{"formula": "FeBiSbTe4", "sg": "R3m", "case": "sheet, 2 layers", "xc": "rev-vdW-DF2", "calculated E_gap [eV]": 0.0}
{"formula": "Na2GeO3", "sg": "Cmc21", "xc": "PBE0@PBE", "calculated E_gap [eV]": 5.6}
{"formula": "CrPt3Se8", "sg": "P2/m", "xc": "HSE06", "calculated E_gap [eV]": 0.0}
{"formula": "K2Au3", "sg": "Immm", "case": "(100) surface, 7.3 Å film", "xc": "PBEsol", "calculated E_gap [eV]": 0.0}
{"formula": "SnPtS2Se2", "sg": "P2/m", "case": "2D form, 1 ML", "xc": "HSE06@PBE", "calculated E_gap [eV]": 2.0}
{"formula": "TiSiCO6", "sg": "P2", "xc": "HSE06", "calculated E_gap [eV]": 5.3}
{"formula": "cubic indium(III) nitride", "case": "(110) facet, d_slab = 7.1 Å", "xc": "HSEsol", "calculated E_gap [eV]": 1.3, "experiment": "bulk InN (zincblende, F-43m): band gap 0.61 eV (direct)"}
{"formula": "W2MoTeO12", "sg": "P1", "xc": "PBEsol", "remark": "doubtful", "calculated E_gap [eV]": 0.9}
{"formula": "GeSi2N4", "sg": "P21/m", "xc": "HSE06@PBE", "calculated E_gap [eV]": 5.0}
{"formula": "TiGeSi", "case": "(001) film, about 9 Å thick (on the ordered crystal's own axes), with C for the outermost Ge", "xc": "vdW-DF-cx", "calculated E_gap [eV]": 0.0}
{"formula": "Mg3ZnO4", "sg": "P4/mmm", "case": "(110) facet, d_slab = 6.3 Å", "xc": "PBEsol", "calculated E_gap [eV]": 2.3}
{"formula": "Cs2AlGaS4", "sg": "C2", "xc": "PBE0@PBE", "calculated E_gap [eV]": 5.1}
{"formula": "NbTiN2", "sg": "P3m1", "case": "(11-20) facet, d_slab = 4.8 Å", "xc": "r2SCAN", "calculated E_gap [eV]": 0.0}
{"formula": "MoGaAs", "sg": "I4mm", "case": "(100) facet, d_slab = 8.2 Å", "xc": "PW91", "calculated E_gap [eV]": 0.0}
{"formula": "Hf2ZrTiN4Br4", "sg": "Fmm2", "case": "sheet, 2 layers", "xc": "HSEsol", "calculated E_gap [eV]": 2.2}
{"formula": "tungsten trisulphide", "sg": "Pm-3m", "xc": "revTPSS", "calculated E_gap [eV]": 0.0}
{"formula": "L10 CoPt", "sg": "P4/mmm", "xc": "PBE", "calculated E_gap [eV]": 0.0, "experiment": "CoPt (phase not stated): band gap 0 eV (metallic, no gap)"}
{"formula": "HfSnGeSiO8", "sg": "C2", "xc": "HSE06@PBE", "calculated E_gap [eV]": 5.2}
{"formula": "MgHgS2", "sg": "R3m", "case": "(11-20) surface, 8.1 Å film", "xc": "WC", "calculated E_gap [eV]": 1.7}
{"formula": "lithium orthothiophosphate", "sg": "I-42m", "case": "(100) facet, d_slab = 8.4 Å", "xc": "HSE06@PBE", "calculated E_gap [eV]": 3.0}
{"formula": "cadmium(II) chloride", "sg": "R-3m", "case": "2D form, 4 ML", "xc": "PBE+D3(BJ)", "calculated E_gap [eV]": 3.6, "experiment": "bulk CdCl2 (R-3m): band gap 6.4 eV (single crystal, near-normal-incidence reflectance)"}
{"formula": "LiI", "case": "(110) film, about 11 Å thick, with H for the outermost I", "xc": "HSE06@PBE", "calculated E_gap [eV]": 3.5}
{"formula": "α-Sn", "sg": "Fd-3m", "xc": "RPBE", "calculated E_gap [eV]": 0.0, "experiment": "band gap 0 eV (at an unstated temperature)"}
{"formula": "zirconium titanate", "sg": "Pmn2_1", "case": "(100) facet, d_slab = 3.9 Å", "xc": "PBEsol", "calculated E_gap [eV]": 4.2, "experiment": "bulk ZrTiO4 (alloy, Pbcn): band gap 3.65 eV (diffuse reflectance at room temperature)"}